Calculations on VNa5O5 in C2/c, #15 with r²SCAN yield a largest spin moment on one atom of 0.000 μB.
With PET-OMat-S (machine-learned potential), we obtain for CdMnTe2 in R3m (remark: not the ground state) a lowest optical phonon at the zone centre (negative if imaginary) of 31.51 cm⁻¹.
With r²SCAN, we obtain for a two-dimensional structure of indium(I) iodide (InI) a computed smallest direct gap of 2.317 eV.
With LDA, we obtain for 2H-SiGe ((0001) biaxial strain, ε∥ = +3.6%, ε⊥ = 0) a lowest optical phonon at the zone centre (negative if imaginary) of 74.11 cm⁻¹.
With PET-OMat-S (machine-learned potential), we obtain for Zr3Si3N8 in R-3m, #166 a lowest optical phonon at the zone centre (negative if imaginary) of -147.5 cm⁻¹.
With LDA, we obtain for a sheet of PbI2 a mean electron mass of 0.24 m_e.
Calculations on AgZr2 in I4/mmm, #139 (under an applied pressure of 1.5 GPa) with GGA-PBEsol (remark: doubtful) yield a volume of 20 Å³/atom. Measurements on AgZr2 (I4/mmm) at ambient pressure find a volume of 21.08 Å³/atom (diffraction).
With MACE-MPA-0+D3(BJ) (machine-learned potential), we obtain for Mg3Cd3SSe5 in P3m1, #156 a volume of 27 Å³/atom.